Simulation summary

## rock-salt cobalt(II) oxide (space group Fm-3m)
B3LYP results
calculated least direct gap: 4.09 eV

## Na2Ga2GeS6 (space group Fdd2), on the r2SCAN structure
QSGW results
calculated least direct gap: 5.16 eV
experimental value: band gap = 3.1 eV

## orthorhombic barium titanium germanate (space group Cmm2)
r²SCANh results
calculated least direct gap: 5.47 eV

## type-a potassium copper fluoride
r²SCAN+D4 results
calculated least direct gap: 1.32 eV

## tetragonal cadmium telluromolybdate (space group P-42_1m), on the r2SCAN+rVV10 structure
G0W0 from r²SCAN, plus r²SCAN's shift by spin-orbit coupling results
calculated least direct gap: 5.01 eV
experimental value: band gap = 3.59 eV (tetragonal)

## mixed-valence perovskite CsAuCl3
rVV10 results
calculated least direct gap: 0.37 eV

## rock-salt europium telluride
HSE06 results
calculated least direct gap: 1.87 eV

## CuAs2O4 (space group P42/mbc)
r2SCAN results
calculated least direct gap: 1.84 eV

## TlBiTe2 (space group R-3m), on the r2SCAN+rVV10 structure
PBE0 results
calculated least direct gap: 1.16 eV

## SrBi2O6 (space group P-31m), on the r2SCAN structure
an optimally tuned hybrid with spin-orbit coupling results
calculated least direct gap: 3.45 eV

## rhombohedral thallium bismuth sulfide (space group R-3m), on the r2SCAN+rVV10 structure
G0W0 from PBE results
calculated least direct gap: 0.82 eV
experimental value: band gap = 0.4 eV

## rock-salt lithium iodide
r²SCAN0 results
calculated least direct gap: 6.51 eV
experimental value: optical gap = 5.94 eV (lowest exciton peak)

## 2H-WSe2 (space group P63/mmc), on the r2SCAN+rVV10 structure
B3LYP results
remark: it relaxed far from the starting structure
calculated least direct gap: 2.34 eV
experimental value: smallest direct gap = 1.73 eV (2H)

## InAlP2 (space group I-42d)
HSE06+D3 results
calculated least direct gap: 2.29 eV
experimental value: Al0.5In0.5P (alloy, F-43m): smallest direct gap = 2.61 eV (film, 6e+17 carriers per cm³, p-type cladding layer in laser structure, photoreflectance)

## wurtzite cadmium sulfide (space group P6_3mc), on the r2SCAN+rVV10 structure
TASK results
calculated least direct gap: 2.81 eV
experimental value: band gap = 2.4 eV (greenockite)

## monoclinic cadmium tetraphosphide (space group P2_1/c), on the r2SCAN structure
an optimally tuned hybrid with spin-orbit coupling results
calculated least direct gap: 1.14 eV
experimental value: band gap = 1.0 eV (monoclinic)